First-principles data

SOGGA gives TiPtNi2 [P4/mmm, No. 123] a frequency of the lowest Γ-point optical mode (negative values denote imaginary frequencies) of 155.4 cm⁻¹.
rVV10 gives W2C3 [P63/mmc, No. 194] a ρ of 13.47 g/cc, an average nearest-neighbour interatomic distance of 2.108 Å, a lattice parameter a of 2.987 Å, a c-axis lattice parameter of 12.89 Å and a mean first-shell distance at the C site of 2.126 Å.
AM05 gives Ta4CN [C2/m, No. 12] a cell volume per atom of 13 A^3/atom.
hybrid DFT (HSE06) gives Ti5Cr [P-1] a formation energy of 0.2 eV/atom.
DFT (PBEsol) predicts that LaTeO3F [P-1, No. 2] (+1% uniaxial strain along [100]) has a frequency of the lowest Γ-point optical mode (negative values denote imaginary frequencies) of 34.93 cm⁻¹, a mean electronic dielectric constant ε∞ of 3.310 and a polarization-averaged long-wavelength refractive index of 1.819.
hybrid DFT (HSE06) gives CaCd3 [Pm-3m, No. 221] a DOS within ~0.2 eV of EF of 0.474 states/eV per atom and a Fermi velocity averaged over the Fermi surface of 9.057 10⁵ m/s.
hybrid DFT (HSE06) gives CaPd2SiAs [I4mm, No. 107] a bulk modulus K of 106 GPa.
BEEF-vdW gives TaCoGe [P4/nmm, No. 129] (on the lattice of ZrCoGe) a DOS within ~0.2 eV of EF of 0.532 states/eV per atom.
hybrid DFT (HSE06) gives Zr2ReRh [P4/mmm] a computed band-gap energy of 0.0 eV.
DFT (r2SCAN) gives rock-salt hafnium carbide (+2% biaxial strain in the (111) plane) a DOS within ~0.2 eV of EF of 0.126 states/eV per atom, an energy relative to the unstrained structure of 16.92 meV/atom and a mean in-plane normal stress in the tension-positive convention of 10.49 GPa.
DFT (PBEsol) gives Ca2CuZn6 [P-3m1, No. 164] (remark: without LO-TO splitting) a highest-frequency Γ mode without LO–TO splitting of 222 cm⁻¹.
PET-OMat-S (machine-learned potential) gives Ti5WGa2 [I4/mmm, No. 139] a frequency of the lowest Γ-point optical mode (negative values denote imaginary frequencies) of 99.69 cm⁻¹.
DFT (r2SCAN) gives InGa3Al2P4As2 [Cm, No. 8] a conduction-band effective mass of 0.13 m₀.
HSE06+D3(BJ) predicts that VHgBr4 [C2/m, No. 12] (remark: not the ground state) has a formation energy of -1.2 eV/atom.
PET-OMAD-S (machine-learned potential) predicts that MgPbSn2S3Se [Pm] has a cell volume per atom of 24 A^3/atom.
DFT (PBEsol) predicts that RuCu3 [Cmmm] (remark: doubtful) has a Fermi velocity averaged over the Fermi surface of 5.456 10⁵ m/s.
SevenNet-0 (machine-learned potential) gives InAl3P2Sb2 [Cm, No. 8] (+2% biaxial strain in the (001) plane, other dimensions held) a frequency of the lowest Γ-point optical mode (negative values denote imaginary frequencies) of 60.42 cm⁻¹.
DFT (r2SCAN) predicts that full-Heusler TiCo2Ge (on the lattice of TiCo2Si) has a computed band-gap energy of 0.0 eV.
DFT (PBEsol) gives HfZrSi2 [Amm2] a Voigt-Reuss-Hill Poisson ratio ν_VRH of 0.241, a polycrystalline longitudinal sound velocity of 5.993 km s⁻¹, a polycrystalline shear wave velocity of 3.501 km s⁻¹ and a θD from the mean sound velocity of 450.1 K.
DFT (r2SCAN) predicts that ZnCd5S4Te2 [P1, No. 1] has a Zn3S2Te–Cd3S2Te mixing energy (Imm2 endmembers as reference) of 7.572 meV/atom.
hybrid DFT (HSE06) predicts that CaRuCuSi2 [I-4m2, No. 119] (remark: without LO-TO splitting) has a highest-frequency Γ mode without LO–TO splitting of 396 cm⁻¹.
DFT (LDA) gives CuAuCdSiTe4 [I-4, No. 82] a formation energy of -0.1 eV/atom.
HSE06+D3 predicts that ZrS2Br2 [C2/m] (+2% biaxial strain in the (001) plane, other dimensions held) has a computed band-gap energy of 2.4 eV.
r2SCAN+SOC predicts that SrCd2PtPb [I4mm, No. 107] has a cell volume per atom of 26 A^3/atom.
DFT (LDA) predicts that CoGaGe [F-43m, No. 216] has a cell volume per atom of 14 A^3/atom.
DFT (r2SCAN) gives YOsH6 [R-3m] a DOS within ~0.2 eV of EF of 0.069 states/eV per atom and a spin polarisation near the Fermi level of -61.69 %.
hybrid DFT (HSE06) predicts that WIn2PO8 [Cmmm] has a cell volume per atom of 11 A^3/atom.
DFT (LDA) predicts that Al5InAs6 [P-31m, No. 162] (-3% uniaxial strain along [1-100], other dimensions held) has a DOS within ~0.4 eV of EF of 0.291 states/eV per atom, an energy relative to the unstrained structure of 6.754 meV/atom and an applied uniaxial stress (σ > 0 for tension) of -3.932 GPa.
HISS gives alpha-iron disilicide (-2.4% biaxial strain in the (001) plane) a cell volume per atom of 11 A^3/atom. Experiment gives unstrained FeSi2 (P4/mmm) a volume of 12.88 Å³/atom (diffraction).
DFT (PBEsol) predicts that ordered Ta2.5Nb0.5C2 [P4/m, No. 83] (at 3 GPa) has a DOS within ~0.2 eV of EF of 0.409 states/eV per atom.
HISS predicts that InGa3P3As [R3m] has a cell volume per atom of 22 A^3/atom.
hybrid DFT (HSE06) gives HgMg4Se2Te3 [R3m, No. 160] a computed band-gap energy of 1.6 eV.